Simulation summary

Crystal, Symmetry, System, Method, Theoretical E_gap [eV], experiment
tetragonal AlInP₂, #115, -2% uniaxial strain along [001], GGA-PBEsol, 1.58, "In0.5Al0.5P (zincblende random alloy, F-43m): smallest direct gap = 2.6 eV (film, low-temperature optical absorption)"